First-principles data

compound	space group	system	method	remark	calculated direct band gap [eV]	measured
trigonal YAlN2	P3m1, no. 156	ε_biax = +2% in the (0001) plane	PBEsol	-	2.004	-
Nowotny–Juza lithium zinc arsenide	-	-	GW (G0W0@PBEsol)	-	1.411	band gap = 1.51 eV (300 K, optical absorption edge)
zinc-blende gallium(III) phosphide	F-43m, no. 216	-	HSE06@PBE	-	2.803	smallest direct gap = 2.9 eV (0 K)
wurtzite aluminum nitride	P63mc, no. 186	ε_biax = -2% in the (0001) plane	HSE06	-	5.863	unstrained AlN (adamantine, P63mc): band gap = 6.2 eV (300 K)
trigonal InGaN2	P3m1, no. 156	-	HSE03	-	1.223	In0.5Ga0.5N (alloy, wurtzite, P63mc): band gap = 1.75 eV (film, 295 K, optical absorption)
2H-CuInO2	P63/mmc	-	r2SCANh	-	2.182	-
tetragonal CsBr2F	P4/mmm, no. 123	under biaxial strain of +3% in the (001) plane, other dimensions fixed	PBEsol	-	1.818	-
rhombohedral potassium niobium oxide	R3m, no. 160	+0.5% [0001] uniaxial strain	r2SCAN	-	3.493	-
orthorhombic MgZnSSe	Pmm2, no. 25	ε_biax = +0.8% in the (010) plane	PW91	-	2.000	-
trigonal CaZn2P2	P-3m1, no. 164	-	GW (G0W0@PBE)	-	1.795	-
wurtzite gallium(III) nitride	P63mc, no. 186	-	HSE06@PBE	-	3.208	band gap = 3.4 eV (hexagonal)
zinc-blende ZnO	-	-	PBE+D3(BJ)	-	0.740	band gap = 3.27 eV (zinc blende)
antifluorite rubidium sulphide	Fm-3m, no. 225	ε_biax = -1.2% in the (110) plane	HSE06	-	3.502	-
tetragonal InAl2As2Sb	I-4m2, no. 119	-	PBE	-	0.544	-
trigonal TiSi2C3	P3m1, no. 156	ε_biax = +1.5% in the (0001) plane	HSE06	-	2.197	-
tetragonal Zn2SSe	P-4m2, no. 115	under biaxial strain of -3% in the (001) plane, other dimensions fixed	r2SCANh	-	3.103	-
CuAu-type InGaP2	-	-	GW (G0W0@PBE)	-	1.628	InGaP2 (alloy, F-43m): band gap = 1.9 eV (295 K)
rhombohedral CsO3Cl	R3m, no. 160	using the RbO3Cl cell parameters	GW (G0W0@PBE)	doubtful: the step to a band edge, which was taken from another method's bands, may not hold here	8.302	-
InGa2PAs2	I-4m2	-	r2SCAN+D4	-	0.838	-
BN	F-43m	-	WC	-	8.837	BN (hexagonal (layered), P63/mmc): smallest direct gap = 6.42 eV (film, 300 K, photocurrent excitation spectroscopy)
alpha-boron suboxide	-	-	LDA	-	2.026	-
wurtzite silicon carbide	-	ε_biax = -1.5% in the (0001) plane	HSE06@PBE	-	5.293	unstrained SiC (3C, F-43m): smallest direct gap = 6.0 eV (298 K)
cubic AlB3N4	P-43m, no. 215	-	HSE06	-	4.940	-
macedonite (PTO)	-	ε_biax = -2.4% in the (001) plane	GW (G0W0@PBE)	-	4.610	-